First-principles data

We ran r²SCAN on high-pressure clinoenstatite (MgSiO3) (C2/c) (+2% biaxial strain in the (100) plane) and found that its cell volume per atom is 10.4 Å3/atom. When unstrained MgSiO3 (Pbca) is measured, the volume is 10.41 Å³/atom (diffraction).